DFT results

[r2SCAN] CoPtNiSi3 (space group R3m): average volume per atom = 13.5 Å3/atom
[r²SCAN+D3(BJ)] NbSn4S8Se2 (space group P-3m1), Bi substituting for Sn (next to 3 S and 3 Se), 1 in every 16 substituted: a-axis length = 3.650 Å, lattice constant c = 29.96 Å, mean distance between the dopant and its 6 nearest neighbours = 2.733 Å, change in average atomic volume = 0.688 %
[MS-B86bl] Ni3Ti-type TiPt3, La substituting for Ti (site 2 of 2), 1 in every 8 substituted (remark: doubtful: it includes the strain energy of another functional's geometry): substitutional energy = 1.45 eV
[HSE06] Nb5Cr4Fe (space group P4/mmm), (101) face, 9.0 Å slab (remark: doubtful: it includes the strain energy of another functional's geometry): surface energy = 2.00 J/m^2
[HSE06] TaNbW2 (space group P4/mmm), (110) face, 9.1 Å slab: theoretical Eg = 0.00 eV
[PBEsol] YPt2Ge (space group P63/mmc), neutral Pt monovacancy, 32 atoms/cell: mean density of states in a window of roughly ±0.4 eV centred on EF = 0.429 states/eV per atom
[HSE06] CaZn4Si3 (space group P4/mmm): mean density of states in a window of roughly ±0.4 eV centred on EF = 0.148 states/eV per atom, polycrystalline shear modulus in the Voigt-Reuss-Hill approximation = 41.61 GPa, VRH Young's modulus = 105.2 GPa, elastic tensor component C11 = 117.8 GPa, elastic tensor component C12 = 49.54 GPa, elastic tensor component C13 = 50.44 GPa
[HSEsol+SOC] cadmium germanium nitride (CdGeN2) (space group Pna21), (010) face, 13.7 Å slab: theoretical direct band gap = 2.208 eV
[r2SCAN] YMnGe (space group Pnma): a-axis length = 7.050 Å, lattice parameter b = 4.147 Å, lattice constant c = 8.200 Å; vs experimental value: a = 7.043, b = 4.107, c = 8.17 Å (diffraction, on the paper's own axes)
[vdW-DF-cx] Hf6MnZn5 (space group Immm), (001) face, 6.8 Å slab: E_vac − EF = 3.90 eV
[PBEsol+DMFT] Hf3Zr4VN8 (space group R-3m), neutral N vacancy (next to 3 Hf and 3 Zr), 32-atom cell: largest paramagnetic-state d-shell local moment at long times = 1.930 μB, largest equal-time local magnetic moment of any d shell = 2.418 μB
[PBEsol+SOC] ScVO3 (space group R-3), (0001) surface, 9.3 Å film: mean density of states in a window of roughly ±0.2 eV centred on EF = 0.501 states/eV per atom, largest atomic spin magnetic moment = 1.925 μB, maximum magnitude of the site-projected orbital moment = 0.046 μB